Within PET-MAD-S 1.6 (machine-learned potential), Hf3Ni2Si3 in Cmcm (+1.2% biaxial strain in the (100) plane) is found to have a volume of 15.2 Å³/atom. Measurements on unstrained Hf3Ni2Si3 (Cmcm) find a volume of 15.35 Å³/atom (diffraction).
rocksalt yttrium monoselenide (under 1.5 GPa) was studied in PBE, where its volume equals 23.6 Å³/atom. Measurements on YSe (Fm-3m) at ambient pressure find a volume of 23.19 Å³/atom (diffraction).
Within rev-vdW-DF2, MgSnGe₂O₄ in Cm is found to have a volume of 13.9 Å³/atom.
MgC₂ (magnesium dicarbide) in I4/mmm was studied in PET-OMAD-S (machine-learned potential), where its volume equals 12.0 Å³/atom.